{"formula": "Ba3Sc2O5Se", "sg": "P4/mmm", "xc": "r2SCAN, for its lowest face", "γs [J m-2]": 0.60, "ionization potential of the surface [eV]": 5.57}
{"formula": "rhombohedral Ba2Mg2Al15 (10-11)", "sg": "R-3m", "xc": "r²SCAN", "surface energy σ [J m-2]": 0.74}
{"formula": "orthorhombic MgTiN2", "sg": "Pnma", "case": "neutral missing nitrogen atom (v_N), N-rich regime", "xc": "r²SCAN", "E_form [eV]": 3.13}
{"formula": "Sr2MgGe2O7 melilite", "xc": "HSE06", "theoretical bandgap [eV]": 5.49}
{"formula": "CdZn2O3", "sg": "Cc", "xc": "r²SCAN", "compression modulus [GPa]": 133}
{"formula": "tetragonal La16MnPd31B32C16", "sg": "I-42m", "xc": "PBEsol", "volume [A^3/atom]": 13.1}
{"formula": "HfAl4C4", "sg": "P-3m1", "xc": "revTPSS", "magnetic moment per atom [Bohr magnetons per atom]": 0.00}
{"formula": "zinc-blende cadmium monosulfide", "xc": "r²SCAN", "E_f [eV/atom]": -0.81, "experiment": "formation enthalpy = -148 kJ/mol (give or take 0.022, at 298 K, by oxide melt solution calorimetry)"}
{"formula": "tetragonal Zr4CuGe", "sg": "P4/mcc", "xc": "r²SCAN", "E_f [eV/atom]": -0.43}
{"formula": "BaCu2Ga2", "sg": "I4/mmm", "xc": "r²SCAN", "mass per unit volume [g cm⁻³]": 6.21, "energy above the convex hull of competing phases [meV atom⁻¹]": 76, "cohesive energy per atom [eV/atom]": 3.37, "density of states at the Fermi level [per eV per atom]": 0.41}
{"formula": "zincite (zinc monoxide)", "xc": "r²SCAN", "mass per unit volume [g cm⁻³]": 5.70, "energy above the convex hull of competing phases [meV atom⁻¹]": -968, "cohesive energy per atom [eV/atom]": 3.77, "experiment": "density = 5.6 g/cm³ (zincite), cohesive energy = 3.7563 eV per atom (hexagonal, 0 K)"}
{"formula": "tetragonal CuInSiTe4 (100)", "sg": "I-4", "xc": "the study of adsorption in HSE06+D4 (starting from r2SCAN's structures)", "CO adsorption energy (HSE06+D4) [eV]": -0.79}